According to MACE-MPA-0 (machine-learned potential), BaRhO6I (P312) has a lowest zone-centre optic mode frequency (negative when imaginary) of 86.41 1/cm.

According to SCAN0, TlGaSSe (P63mc) has a computed minimum direct energy gap of 1.762 eV.

At the r²SCAN level, BeZnSeTe (I-4m2) shows a conduction-band effective mass of 0.20 m_e.

At the PET-OMAD-S (machine-learned potential) level, Ta4CdC3 (P63/mmc) shows an incompressibility of 194 GPa.

According to DFT-LDA, Zr3CdC (Cmcm) has a computed bandgap energy of 0.00 eV.

According to r²SCAN, CoIn2Ni9 (P4/mmm) has a net magnetization of 0.53 Bohr magnetons per atom.

According to PET-OMAD-S (machine-learned potential), RbCuCaS2 (Cmme) (remark: without LO-TO splitting) has a highest-frequency Γ mode without LO–TO splitting of 411 1/cm.

At the r²SCAN level, Ba3Mg6Pt3Ag2Au (Fmm2) (+3% biaxial strain in the (010) plane, other dimensions held) shows an energy relative to the unstrained structure of 15.12 meV/atom and an average in-plane normal stress (+ tensile, − compressive) of 3.045 GPa.

According to HSE, Ba5As2OTe (P4/mmm) (on the lattice of Ba5Sb2OTe) has a single-crystal elastic constant C33 of 44.47 GPa, a single-crystal elastic constant C44 of 17.32 GPa, a ν_H of 0.218, a longitudinal wave speed c_L in a polycrystal of 3.329 km/s, a transverse acoustic velocity v_T in polycrystalline form of 1.999 km/s and a Θ_D (elastic) of 195.0 K.

At the r²SCAN level, CsScO2 (R-3m) (remark: doubtful: it includes the strain energy of another functional's geometry) shows a ΔE_f of -2.82 eV/atom.

At the PET-OMat-S+D3(BJ) (machine-learned potential) level, C6N6S3 (P21) (at 2 GPa) (remark: doubtful: it relaxed to a cell whose proportions differ from the given one's by over 8%) shows an average volume per atom of 13.9 Å^3/atom. In the lab, C6N6S3 (Pbca) at ambient pressure shows a volume of 18.88 Å³/atom (diffraction).

According to r²SCAN, ZrTi2MoZn2 (Cmmm) (+3% uniaxial strain along [001], other dimensions held) has a nearest-neighbor distance averaged over all atoms of 2.768 Å, a shortest Zr–neighbor distance in the first coordination shell of 2.821 Å and a longest Zr bond length in the first coordination shell of 3.396 Å.

At the r2SCAN+rVV10 level, platinum disulphide (PtS2) (P63mc) shows a crystallographic density D_x of 7.424 g/cm³, a nearest-neighbor distance averaged over all atoms of 2.388 Å, a lattice constant a of 3.540 Å, a c-axis lattice parameter of 10.68 Å and a ⟨d_NN⟩ (Pt site, 6-fold coordination) of 2.389 Å. As measured, PtS2 (hexagonal, P-3m1) has a density of 7.85 g/cm³ (298 K).

According to HSEsol, CsTmO2 (R-3m) has a largest atomic spin magnetic moment of 1.940 Bohr magnetons.

According to GGA-PBEsol, ordered Sn0.5Si3.5C (Cm) (-0.8% biaxial strain in the (001) plane) has a D(E) averaged from about 0.2 eV below to about 0.2 eV above E_F of 0.075 states/eV per atom, an energy relative to the unstrained structure of 1.525 meV/atom and an average in-plane normal stress (+ tensile, − compressive) of -1.772 GPa.

According to MACE-MPA-0+D3(BJ) (machine-learned potential), C14H10 (P21) (at 3 GPa) (remark: doubtful: it relaxed to a cell whose proportions differ from the given one's by over 8%) has a lowest zone-centre optic mode frequency (negative when imaginary) of 58.24 1/cm.

At the r²SCAN level, Sc3Hf2TiIr6 (Cmmm) shows a ΔE_f of -1.04 eV/atom.

At the GGA-PBEsol level, CrSn2TaO8 (Immm) shows a lowest zone-centre optic mode frequency (negative when imaginary) of 76.68 1/cm.

According to r²SCAN, A15 Cr3Rh (+3% shear strain between [110] and [001]) has a nearest-neighbor distance averaged over all atoms of 2.360 Å, a shortest Rh–neighbor distance in the first coordination shell of 2.556 Å and a longest Rh bond length in the first coordination shell of 2.580 Å.

At the DFT-LDA level, ordered Mg4Ag3Al0.5In0.5 (I4/mmm) shows a D(E) averaged from about 0.4 eV below to about 0.4 eV above E_F of 0.302 states/eV per atom.

According to HSE, Zr3TiSe8 (Cmmm) has a ΔE_f of -1.31 eV/atom.

At the PET-OMat-S (machine-learned potential) level, RhCu5 (Amm2) shows a ΔE_f of 0.04 eV/atom.

According to GGA-PBEsol, Ti2FeCu9 (P4/mmm) (remark: doubtful) has a net magnetization of 0.30 Bohr magnetons per atom.

At the r²SCAN level, Te2Se (P-3m1) shows a mean magnitude of the group velocity on the Fermi surface of 6.157 10⁵ m/s.